M08-SO gives Be2Zn3S4Te (space group R3m, rhombohedral) a strong-absorption onset (α = 10 μm⁻¹) of 6.048 eV, a 589 nm reflectivity of 14.08 %, a refractive index at 589 nm of 2.201, an optical extinction coefficient at a wavelength of 589 nm of 0.000, a refractive index at 193 nm of 3.056 and an optical extinction coefficient at a wavelength of 193 nm of 0.244.
PBEsol gives NaBiTi2O6 (space group R3) (+2.4% biaxial strain in the (0001) plane) a conduction-band effective mass of 0.77 mₑ.
PET-OMat-S (machine-learned potential) predicts that CoCu (space group P-3m1, trigonal) has a formation energy per atom of 0.05 eV/atom.
In the lab, URh2Si2 (I4/mmm) shows an ordered moment of 1.96 μB (for U, at 4.2 K, by neutron diffraction, on a polycrystal). PBEsol predicts that URh2Si2 (space group Fmmm, orthorhombic) (+1.5% biaxial strain in the (110) plane) has an electronic DOS in a window of about ±0.4 eV centered on the Fermi energy of 1.543 states/eV per atom, a highest spin moment of any atom of 1.735 μB, an E_strained − E_unstrained of 9.610 meV/atom and a mean in-plane normal stress in the tension-positive convention of 6.113 GPa.
MACE-MPA-0+D3(BJ) (machine-learned potential) gives Cd2SO4 (space group P2/c, monoclinic) (remark: doubtful) a V/N of 16.9 Å³ per atom.
PBEsol gives tetragonal YNbO4 (+1% biaxial strain in the (001) plane) (remark: doubtful) an orientationally averaged effective hole mass (harmonic average) of 2.002 mₑ.
LDA predicts that Bi2O2Te (space group I4/mmm, tetragonal) (+0.8% biaxial strain in the (100) plane) has a theoretical E_gap of 0.00 eV.
MACE-MPA-0 (machine-learned potential) predicts that La2Pt3Ag3 (space group Amm2, orthorhombic) has a Voigt–Reuss–Hill shear modulus of 21.87 GPa, a Hill-averaged Young's modulus of 59.70 GPa, a Poisson's ratio (Voigt–Reuss–Hill average) of 0.365, an aggregate compressional wave velocity VP of 2.997 km s⁻¹, a vt (polycrystal) of 1.384 km s⁻¹ and a Debye temperature derived from elastic moduli of 166.7 K.
r2SCAN predicts that Si2CGe (space group Pmc2_1, orthorhombic) has an electronic DOS in a window of about ±0.2 eV centered on the Fermi energy of 0.063 states/eV per atom.
PET-OMat-S (machine-learned potential) gives NbCo2Al5 (space group I4/mmm, tetragonal) a Voigt–Reuss–Hill shear modulus of 84.36 GPa, a Hill-averaged Young's modulus of 209.7 GPa, a C11 of 234.6 GPa, a C12 of 76.90 GPa, a C13 of 101.8 GPa and a C33 of 193.9 GPa.
r2SCAN gives PdNi3Au3In5 (space group P3m1) a V/N of 19.1 Å³ per atom.
HSE06 predicts that HfAuMn (space group I4mm) (on the lattice of HfPdMn) has a net spin moment of 0.00 μ_B/atom.
HSE06 predicts that Zr4N2O5 (space group I4cm) has a min. optical phonon freq. at Γ (imag. as negative) of 131.1 cm^-1.
r2SCAN predicts that Au2Ag2In (space group C2/c, monoclinic) has an a of 9.825 Å, a unit-cell edge length b of 5.224 Å, a cell parameter along the c axis of 7.739 Å, a density ρ of 13.23 g/cm^3, a mean nearest-neighbour distance of 2.873 Å and a conventional unit cell angle β of 113.7 °.
rVV10 predicts that Ti2WCr2Mo (space group C2/m, monoclinic) has a theoretical E_gap of 0.00 eV.
PET-OMat-S (machine-learned potential) gives CaFePdGe2 (space group I-4m2) (remark: not the ground state) a B0 of 69 GPa.
HSE06 predicts that Pb6SiGeO2 (space group P4/mmm, tetragonal) (on the lattice of Ca6SiGeO2) has a theoretical E_gap of 0.00 eV.
r2SCAN-L predicts that PdPbI6 (space group R-3m) (-0.75% biaxial strain in the (0001) plane) has an E_strained − E_unstrained of 0.331 meV/atom and a mean in-plane normal stress in the tension-positive convention of -0.125 GPa.
Measurements on CsPbBr3 (Pnma) find a volume of 39.66 Å³/atom (293 K, diffraction). LDA gives CsPbBr3 (space group Amm2) a V/N of 37.0 Å³ per atom.
PBEsol+U predicts that Na2CuF4 (space group P2_1/c, monoclinic) (+2.4% biaxial strain in the (010) plane) has a highest spin moment of any atom of 0.784 μB.
HSE06 predicts that HgIn4As4Se (space group R3m) (+2.25% shear strain between [0001] and [1-100]) has a theoretical E_gap of 0.25 eV.
TM predicts that MgPt4Ni2Pd2 (space group Imm2) has an electronic DOS in a window of about ±0.2 eV centered on the Fermi energy of 0.945 states/eV per atom, a spin polarization around the Fermi energy of -30.84 % and a highest spin moment of any atom of 0.788 μB.
When PdSe2 (Pbca) at ambient pressure is measured, the volume is 21.20 Å³/atom (diffraction). r2SCAN gives pyrite-type PdSe2 (at 2 GPa) a V/N of 19.8 Å³ per atom.
r2SCAN+D3(BJ) predicts that SiH4 (space group I-43m, cubic) (-0.8% biaxial strain in the (111) plane) has a theoretical direct gap Eg,dir of 7.394 eV.
PBEsol gives LiTmSe2 (space group R-3m, rhombohedral) an electronic DOS in a window of about ±0.2 eV centered on the Fermi energy of 2.308 states/eV per atom, an average vF of 0.655 10⁵ m/s, a spin polarization around the Fermi energy of -89.38 % and a highest spin moment of any atom of 1.570 μB.
PET-MAD-S 1.6 (machine-learned potential) predicts that Ag2Ga2Se3S (space group Fmm2, orthorhombic) (remark: without LO-TO splitting) has an ω_max(Γ) of 361 cm^-1.
evGW@r2SCAN predicts that Mg2AlSbN4 (space group Pmn21) has a theoretical direct gap Eg,dir of 3.884 eV.
PBEsol predicts that Ag2GaAsSe4 (space group I-4, tetragonal) has a strong-absorption onset (α = 10 μm⁻¹) of 1.237 eV, a 589 nm reflectivity of 41.44 %, a refractive index at 589 nm of 3.490, an optical extinction coefficient at a wavelength of 589 nm of 1.917, a refractive index at 193 nm of 1.720 and an optical extinction coefficient at a wavelength of 193 nm of 2.017.
PBEsol predicts that Cu2CrSiSe4 (space group Pmn21) (+2.4% biaxial strain in the (100) plane) has a V/N of 21.4 Å³ per atom.
SevenNet-l3i5 (machine-learned potential) predicts that ScMnPb (space group P4/nmm, tetragonal) has a formation energy per atom of -0.16 eV/atom.
PBEsol gives La6CuAgAl6Si4 (space group P-62m, hexagonal) a V/N of 21.7 Å³ per atom.
MACE-MPA-0+D3(BJ) (machine-learned potential) predicts that HfSn3O8 (space group Cmmm, orthorhombic) (-2.25% biaxial strain in the (100) plane) has an E_strained − E_unstrained of 19.40 meV/atom and a mean in-plane normal stress in the tension-positive convention of -11.77 GPa.